| formula | symmetry | case | method | result | observed |
|---|---|---|---|---|---|
| Bi1 Ga1 Zr2 | Amm2 | - | DFT (PBEsol) | a 4.074 Å; lattice parameter b 3.918 Å; c 10.75 Å; ρ_calc 8.922 g/cm³; mean NN distance 2.748 Å; shortest Ga–neighbor distance in the first coordination shell 2.639 Å | - |
| Ga5AlN6 | P3m1 | - | DFT (PBE) | a 3.203 Å; c 15.63 Å; ρ_calc 5.496 g/cm³; mean NN distance 1.950 Å; shortest N–neighbor distance in the first coordination shell 1.906 Å; longest N bond length in the first coordination shell 1.982 Å | - |
| Co1 Sc1 Se1 Te1 | P3m1 | - | DFT (LDA) | a 3.684 Å; c 6.116 Å; ρ_calc 7.171 g/cm³; mean NN distance 2.522 Å | - |
| ordered Cd0.5Zn0.5Ga2O4 | F-43m | under 5 GPa pressure | DFT (PBEsol) | a 8.429 Å; ρ_calc 6.486 g/cm³; mean NN distance 1.986 Å; shortest O–neighbor distance in the first coordination shell 1.970 Å; longest O bond length in the first coordination shell 2.081 Å; volume strain εV -2.608 % | - |
| Re1 S1 Te1 | F-43m | - | DFT (PBE) | a 10.16 Å; ρ_calc 8.757 g/cm³; mean NN distance 2.505 Å; shortest Te–neighbor distance in the first coordination shell 2.823 Å; longest Te bond length in the first coordination shell 2.823 Å | a = 10.044 Å (296 K, diffraction) |
| ordered Bi2Se0.5Te2.5 | - | nanosheet | DFT (PBEsol) | a 4.302 Å; lattice parameter b 7.453 Å; mean NN distance 3.054 Å; z_max − z_min of the atomic positions 7.506 Å; shortest Te–neighbor distance in the first coordination shell 3.029 Å; longest Te bond length in the first coordination shell 3.199 Å | - |
| clinopyroxene MgGeO3 | C2/c | - | DFT (PBE) | a 9.751 Å; lattice parameter b 9.083 Å; c 5.243 Å; ρ_calc 4.225 g/cm³; mean NN distance 1.830 Å; angle between the a and c axes of the conventional cell 101.1 deg | a = 9.59, b = 8.923, c = 5.155 Å (high clinopyroxene, 40 K, X-ray powder diffraction, on the paper's own axes); MgGeO3 (ilmenite, R-3): density = 4.97 g/cm³ |
| I2 Mg1 | R-3m | - | PBE+D3(BJ) | a 4.124 Å; c 20.55 Å; ρ_calc 4.578 g/cm³; mean NN distance 2.912 Å; shortest I–neighbor distance in the first coordination shell 2.912 Å; longest I bond length in the first coordination shell 2.912 Å | I2 Mg1 (hexagonal, P-3m1): density = 4.43 g/cm³ |
| Mg1 O3 Zn2 | P-3m1 | +1.5% (0001) biaxial strain | DFT (PBEsol) | a 3.057 Å; c 7.265 Å; ρ_calc 5.735 g/cm³; mean NN distance 2.133 Å; shortest Zn–neighbor distance in the first coordination shell 2.146 Å; longest Zn bond length in the first coordination shell 2.155 Å | - |
| C8 Pb1 Si7 | P3m1 | under 16 GPa pressure | DFT (LDA) | a 3.066 Å; c 20.28 Å; ρ_calc 5.028 g/cm³; mean NN distance 1.851 Å; shortest C–neighbor distance in the first coordination shell 1.786 Å; longest C bond length in the first coordination shell 1.871 Å | - |
| Ir1 Mo1 O5 | Amm2 | -1.6% (001) biaxial strain | DFT (PBEsol) | a 3.693 Å; lattice parameter b 3.845 Å; c 12.43 Å; ρ_calc 6.925 g/cm³; mean NN distance 1.864 Å; shortest O–neighbor distance in the first coordination shell 1.779 Å | - |
| La1 O8 Sc1 Ta2 | Cm | - | DFT (PBEsol) | a 14.95 Å; lattice parameter b 3.896 Å; c 5.496 Å; ρ_calc 7.009 g/cm³; mean NN distance 1.980 Å; angle between the a and c axes of the conventional cell 94.08 deg | - |
| Co1 Ir2 Ni5 Si8 | Pm | under 3 GPa pressure | DFT (PBE) | a 5.242 Å; lattice parameter b 3.314 Å; c 11.63 Å; ρ_calc 7.905 g/cm³; mean NN distance 2.298 Å; shortest Co–neighbor distance in the first coordination shell 2.251 Å | - |
| Co2 Ni3 Si10 | R-3m | - | DFT (PBEsol) | a 3.774 Å; c 46.31 Å; ρ_calc 5.013 g/cm³; mean NN distance 2.289 Å; shortest Ni–neighbor distance in the first coordination shell 2.305 Å; longest Ni bond length in the first coordination shell 2.374 Å | - |
| LiZnVF6 | P42nm | - | PBE+U | a 4.741 Å; c 9.373 Å | - |
| ordered Ge0.5Sn0.5S0.5Se0.5 | Amm2 | under 6 GPa pressure | DFT (r2SCAN) | a 3.906 Å; lattice parameter b 3.961 Å; c 10.87 Å; ρ_calc 5.972 g/cm³; mean NN distance 2.529 Å; mean Ge-site bond distance (CN = 5) 2.690 Å | - |
| Fe1 Mn1 O6 Sr4 | Cc | - | PBE+U | a 5.599 Å; lattice parameter b 11.19 Å; c 12.25 Å; angle between the a and c axes of the conventional cell 94.90 deg | - |
| lonsdaleite (C) | P63/mmc | - | DFT (PBE) | a 2.512 Å; c 4.180 Å; ρ_calc 3.494 g/cm³; mean NN distance 1.542 Å; shortest C–neighbor distance in the first coordination shell 1.542 Å; longest C bond length in the first coordination shell 1.565 Å | a = 2.49, c = 4.144 Å (diffraction); C (fcc): density = 3.515 g/cm³ |
| Hf2 Si4 Ta1 Ti1 | Pmmm | - | DFT (PBEsol) | a 3.706 Å; lattice parameter b 4.537 Å; c 7.552 Å; ρ_calc 9.130 g/cm³; mean NN distance 2.618 Å | - |
| ordered Hf0.5Ti0.5IrSi2 | Pm | under 6 GPa pressure | DFT (r2SCAN) | a 4.660 Å; lattice parameter b 3.823 Å; c 6.396 Å; ρ_calc 10.54 g/cm³; mean NN distance 2.400 Å; shortest Hf–neighbor distance in the first coordination shell 2.443 Å | - |
| Al1 Eu1 In6 Pt2 | I4/mmm | - | PBE+U | a 4.644 Å; c 21.87 Å | - |
| ordered SnS0.125Te0.875 | Pmmm | - | DFT (PBEsol) | a 4.387 Å; lattice parameter b 8.761 Å; c 12.45 Å; ρ_calc 6.509 g/cm³; mean NN distance 3.051 Å; shortest Sn–neighbor distance in the first coordination shell 2.937 Å | - |
| C5 Ge2 Si5 | P3m1 | - | rev-vdW-DF2 | a 2.972 Å; c 21.33 Å; ρ_calc 3.518 g/cm³; mean NN distance 2.042 Å | - |
| Ge1 O4 Zr1 | P2_1/m | - | DFT (PBE) | a 5.628 Å; lattice parameter b 3.715 Å; c 7.042 Å; ρ_calc 5.260 g/cm³; mean NN distance 1.857 Å; angle between the a and c axes of the conventional cell 102.3 deg | - |
| ordered Na0.5Li0.5Ba3N | P-6m2 | +1% (0001) biaxial strain | DFT (PBEsol) | a 8.339 Å; c 6.838 Å; ρ_calc 3.556 g/cm³; mean NN distance 3.002 Å; shortest Na–neighbor distance in the first coordination shell 4.180 Å; longest Na bond length in the first coordination shell 4.369 Å | - |
| Ge1 Hf1 N8 Si2 Sn2 | Cm | under uniaxial strain of +0.8% in the [001] direction | DFT (PBEsol) | a 10.32 Å; lattice parameter b 6.074 Å; c 6.052 Å; ρ_calc 7.017 g/cm³; mean NN distance 1.905 Å; shortest Hf–neighbor distance in the first coordination shell 2.086 Å | - |
| Al16 Fe7 Zr6 | Fm-3m | - | DFT (PBE) | a 12.11 Å | - |
| Al1 Mo6 Pt1 | Pm-3 | - | DFT (PBEsol) | a 4.942 Å; ρ_calc 10.98 g/cm³; mean NN distance 2.510 Å | - |
| Al1 B2 P3 | Cmcm | under 1 GPa pressure | rev-vdW-DF2 | a 3.376 Å; lattice parameter b 18.30 Å; c 6.706 Å; ρ_calc 2.269 g/cm³; mean NN distance 1.914 Å; shortest B–neighbor distance in the first coordination shell 1.845 Å | - |
| ZnSiO3 | R32 | +3.6% uniaxial strain along [0001] | DFT (PBE) | a 4.939 Å; c 13.36 Å; ρ_calc 4.994 g/cm³; mean NN distance 1.866 Å; shortest Si–neighbor distance in the first coordination shell 1.813 Å; longest Si bond length in the first coordination shell 1.883 Å | unstrained ZnSiO3 (amorphous): density = 3.86 g/cm³ (glass) |
| columbite CaNb2O6 | - | -0.75% (001) biaxial strain | DFT (LDA) | a 14.74 Å; lattice parameter b 5.596 Å; c 5.182 Å; ρ_calc 5.003 g/cm³; mean NN distance 1.903 Å; shortest O–neighbor distance in the first coordination shell 1.779 Å | CaNb2O6 (Pbcn): a = 14.981, b = 5.749, c = 5.224 Å (powder, X-ray diffraction, on the paper's own axes); unstrained CaNb2O6 (orthorhombic, Pbcn): density = 4.78 g/cm³ (single crystal, X-ray density, X-ray diffraction) |
| O9 P2 V1 Zn2 | I4cm | - | PBE+U | a 9.049 Å; c 9.212 Å | a = 8.923, c = 9.039 Å (powder X-ray diffraction) |